Calculated properties

crystal & space group & functional & result & measured \\
\hline
ordered In0.25Ga0.75S & Pm & DFT-PBEsol & mean distance from In to its 4 nearest neighbours 2.551 Å; mean distance from Ga to its 4 nearest neighbours 2.393 Å & - \\
MnPtSb & P42/mmc & DFT (LDA) & density of states within about 0.4 eV of the Fermi level 0.542 states/eV per atom; spin polarisation near the Fermi level -21.52 %; largest spin moment on one atom 3.873 μB & MnPtSb (F-43m): ordered moment = 4.02 μB (for Mn, XMCD sum rules) \\